At the r²SCAN level, Ta2NbCo9 (P-3m1) (at 7.5 GPa) shows a volume of 11.4 Å³/atom.
According to PET-MAD-S 1.6 (machine-learned potential), MoN2Nb (P3m1, trigonal) has a volume of 12.5 Å³/atom.
According to rev-vdW-DF2, H2MnO2 (C2/m, monoclinic) has a volume of 8.8 Å³/atom. As measured, H2MnO2 (P-3m1) has a volume of 8.20 Å³/atom (300 K, diffraction).
At the AM05 level, wurtzite AsGa (P6_3mc, hexagonal) (uniaxially strained by +1.2% along [0001]) shows a volume of 23.4 Å³/atom. Measurements on unstrained AsGa (F-43m) find a volume of 22.59 Å³/atom (diffraction).
According to PBE, O3Sb2 (P-3m1, trigonal) has a volume of 14.4 Å³/atom. In experiments on O3Sb2 (Fd-3m), the volume is 17.34 Å³/atom (diffraction).
At the PBE level, I3NaPb (Pm-3m, cubic) shows a volume of 51.4 Å³/atom.
According to rev-vdW-DF2, SSe5Sn6 (Amm2, orthorhombic) (-2% isotropic strain within the (001) plane) has a volume of 25.5 Å³/atom.
At the GFN1-xTB (tight binding) level, ordered Si0.5Sn0.5 (R3m, rhombohedral) (uniaxially strained by -2.25% along [11-20]) shows a volume of 27.1 Å³/atom.
According to PBEsol, Co3Ge2SiTi3 (P-6, hexagonal) has a volume of 13.0 Å³/atom.
According to GFN1-xTB (tight binding), NbS4W (Cm, monoclinic) has a volume of 16.3 Å³/atom.
According to PET-MAD-S 1.6+D3(BJ) (machine-learned potential), AlAs3Ga2 (P3m1, trigonal) has a volume of 22.5 Å³/atom.
According to PBEsol, CuGaTe2 (I41/amd) has a volume of 21.9 Å³/atom.